At the DFT-LDA level, Zn2SnGeN4 (Pc) shows a calculated band gap E<sub>g</sub> of 0.84 eV.

According to HSE, Si<sub>5</sub>Ge<sub>7</sub> (C2) has a calculated band gap E<sub>g</sub> of 1.31 eV.

According to LAK, Cd<sub>5</sub>HgSe<sub>5</sub>Te (P3m1) has a calculated band gap E<sub>g</sub> of 0.31 eV.

According to HSE, GeZnO<sub>2</sub> (Pmma) has a calculated band gap E<sub>g</sub> of 0.98 eV.

According to HSE06@PBE, B20 RuGe (P2<sub>1</sub>3) (at 4 GPa) (remark: doubtful: the step to a band edge, which was taken from another method's bands, may not hold here) has a calculated band gap E<sub>g</sub> of 0.25 eV. When RuGe (B20 cubic, P213) at ambient pressure is measured, the band gap is 0.15 eV (ceramic, electrical resistivity).

At the HSE level, cadmium selenate (Cmcm) (on the lattice of MgSeO4) shows a calculated band gap E<sub>g</sub> of 4.06 eV.

According to B3LYP, scandium aluminate (R3c) (at 6 GPa) has a calculated band gap E<sub>g</sub> of 6.91 eV.

At the HSE level, Y<sub>3</sub>GaN<sub>4</sub> (P3m1) shows a calculated band gap E<sub>g</sub> of 1.73 eV.

According to AM05, CSiO<sub>4</sub> (F-43m) has a calculated band gap E<sub>g</sub> of 6.15 eV.

According to DFT-LDA, GaInN<sub>2</sub> (Cm) has a calculated band gap E<sub>g</sub> of 0.64 eV. When In0.5Ga0.5N (alloy, wurtzite, P63mc) is measured, the band gap is 1.75 eV (film, 295 K, optical absorption).

According to GW (G0W0 from PBE), cesium germanium triiodide (R3m) has a calculated band gap E<sub>g</sub> of 1.09 eV. Experimentally, CsGeI3 (R3m) has a band gap of 1.6 eV.

According to HSE06@PBE, BAl<sub>3</sub>As<sub>4</sub> (P-4m2) has a calculated band gap E<sub>g</sub> of 1.60 eV.

According to GLLB-SC, alpha-cristobalite silicon dioxide (P4<sub>1</sub>2<sub>1</sub>2) (+1% uniaxial strain along [001]) has a calculated band gap E<sub>g</sub> of 9.85 eV. Experiment gives unstrained SiO2 (α-quartz, P3121) a band gap of 8.9 eV.

At the GGA-PBE level, MgZn5O6 (P-3m1) (-3% uniaxial strain along [11-20], other dimensions held) shows a calculated band gap E<sub>g</sub> of 1.16 eV.

At the HSE level, rock salt germanium monoselenide (Fm-3m) shows a calculated band gap E<sub>g</sub> of 0.16 eV. Experiment gives GeSe (Pnma) a band gap of 1.0 eV (single crystal, optical absorption).

According to PBEsol+SOC, a sheet of CdZnCl4 has a calculated band gap E<sub>g</sub> of 3.95 eV.

At the GGA-PBEsol level, Co<sub>2</sub>NI (P3m1) shows a calculated band gap E<sub>g</sub> of 0.00 eV.

According to r2SCAN+rVV10, a freestanding sheet of NbMoS<sub>3</sub>Se (+1.5% uniaxial strain along a shortest lattice vector) has a calculated band gap E<sub>g</sub> of 0.00 eV.

According to PBE0@PBE, a freestanding sheet of InGaSeTe has a calculated band gap E<sub>g</sub> of 1.79 eV.

According to LAK, CdSnO<sub>2</sub> (Cmc2<sub>1</sub>) has a calculated band gap E<sub>g</sub> of 0.75 eV.

At the HSE06@PBE level, a nanosheet of In6TeSSe4 (+3.2% in-plane uniaxial strain perpendicular to the shortest lattice vector) shows a calculated band gap E<sub>g</sub> of 1.92 eV.

According to GW (G0W0 from PBE), Na<sub>3</sub>Cl<sub>2</sub>F (I4/mmm) (on the lattice of Ag3Cl2F) has a calculated band gap E<sub>g</sub> of 8.29 eV.

According to GGA-PBE, Nb2Se3 (P21/m) (+2.4% uniaxial strain along [100], other dimensions held) has a calculated band gap E<sub>g</sub> of 0.00 eV. When unstrained Nb2Se3 (P21/m) is measured, the band gap is 0 eV (a metal, no gap).

According to HSE06@PBE, γ-SnF2 (P41212) has a calculated band gap E<sub>g</sub> of 4.06 eV.

At the r²SCAN level, a freestanding sheet of InGa<sub>5</sub>Te<sub>6</sub> (+2.4% biaxial strain in its plane) shows a calculated band gap E<sub>g</sub> of 1.70 eV.

According to GGA-PBEsol, CaSrNF (R3m) (+0.5% biaxial strain in the (0001) plane) has a calculated band gap E<sub>g</sub> of 1.78 eV.

At the TPSS level, o-hafnia (Pca2<sub>1</sub>) shows a calculated band gap E<sub>g</sub> of 4.60 eV. In the lab, HfO2 (phase not stated) shows a band gap of 5.68 eV (approximate value).

According to GGA-PBE, Al<sub>2</sub>CS (R3m) (+2% uniaxial strain along [11-20], other dimensions held) has a calculated band gap E<sub>g</sub> of 0.87 eV.

At the HSE level, Ge<sub>4</sub>SSe<sub>3</sub> (Pm) shows a calculated band gap E<sub>g</sub> of 1.34 eV. Measurements on GeS0.25Se0.75 (alloy, Pnma) find a band gap of 1.27 eV (nanostructure, diffuse reflectance).

According to DFT-LDA, Mo3Si5C8 (P3m1) (+1% biaxial strain in the (10-10) plane) has a calculated band gap E<sub>g</sub> of 0.00 eV.

According to HSE06@PBE, a freestanding sheet of ZrSSe has a calculated band gap E<sub>g</sub> of 1.51 eV.

According to r²SCAN, chalcopyrite copper gallium selenide (I-42d) (-0.8% biaxial strain in the (001) plane) has a calculated band gap E<sub>g</sub> of 0.56 eV. As measured, unstrained CuGaSe2 (I-42d) has a band gap of 1.6 eV.